{"formula": "ThIr₅", "sg": "P6/mmm", "measured": "volume = 17.61 Å³/atom (diffraction)", "xc": "r2SCAN", "atomic volume [Å3/atom]": 18}
{"formula": "Rb", "sg": "Im3̄m", "measured": "volume = 88.37 Å³/atom (77 K, diffraction)", "xc": "revPBE", "atomic volume [Å3/atom]": 99}
{"formula": "Cd₂Na", "sg": "P6₃/mmc", "case": "at 6 GPa", "xc": "PBE", "atomic volume [Å3/atom]": 20}
{"formula": "Bi2Te3-type In₂Te₃", "sg": "R3̄m", "measured": "In2Te3 (F-43m): volume = 35.18 Å³/atom (diffraction)", "xc": "LDA", "atomic volume [Å3/atom]": 29}
{"formula": "Ag₂CdV₂O₇", "sg": "P4̄2₁m", "xc": "PBE+U", "atomic volume [Å3/atom]": 17}
{"formula": "Sc₂GaAlO₆", "sg": "Cm", "xc": "LDA", "atomic volume [Å3/atom]": 10}
{"formula": "TaNbC2", "sg": "P-6m2", "case": "+0.8% biaxial strain in the (0001) plane", "xc": "revPBE", "atomic volume [Å3/atom]": 13}
{"formula": "Ti₂TaC₂Si", "sg": "P6₃mc", "xc": "PET-MAD-S 1.6 (machine-learned potential)", "atomic volume [Å3/atom]": 12}